Computed values

According to r²SCAN, InN5Sc3Y (110) [I4mm, #107] (9.2 Å thick film) has an ionisation energy of 3.59 eV. According to DFT-LDA, Nb6AlSn [Pm-3] has a volume of 17.1 Å³ per atom. According to EAM (force field), 4H-copper [P63/mmc, #194] has a volume of 11.9 Å³ per atom. As measured, Cu (Fm-3m) has a volume of 11.81 Å³/atom (diffraction). At the GGA-PBEsol level, neutral Co on the Mn site in B2CoMn [I-4m2, #119] (32-atom cell, chemical potentials of the pure elements) shows a formation energy E_f of 0.39 eV. At the GGA-PBEsol level, Fe2Mn (001) [Fmmm, #69] (5.9 Å thick film) shows a vacuum work function of 5.01 eV. At the PBEsol+D3 level, an atomically thin sheet of 4H-stannic sulfide (thickness of 4 layers) shows a cleavage energy Ecl of 0.43 J/m2. At the GGA-PBE level, alpha-germanium(II) telluride (11-20) (8.5 Å thick film) shows an avg. NN distance rNN of 2.809 Å, a vertical distance between the film's topmost and bottommost nuclei of 6.536 Å and a shortest interatomic distance of 2.806 Å. At the GGA-PBE level, HgIn [R-3m, #166] (remark: doubtful: the k-mesh, or the interpolation on it, may be too coarse) shows a density of states N(E) averaged over approximately EF ± 0.4 eV of 0.383 states/eV per atom. According to GFN1-xTB (tight binding), AlGaAs2 [P4/mmm] has a volume of 17.9 Å³ per atom. According to PBE+D3(BJ), BrCl2Ge3I6Rb3 [Cm, #8] has a computed bandgap energy of 0.52 eV. According to SevenNet-l3i5 (machine-learned potential), Bi on the Ge site in ordered Ge0.125Si0.875 [R3, #146] (substituted fraction x = 1/4) has a substitutional energy of 0.95 eV. At the PBE+D3(BJ) level, ordered Sn0.5Si0.5Ge4C [Cm, #8] (remark: doubtful: it includes the strain energy of another functional's geometry) shows a formation energy from the elements of 0.34 eV per atom.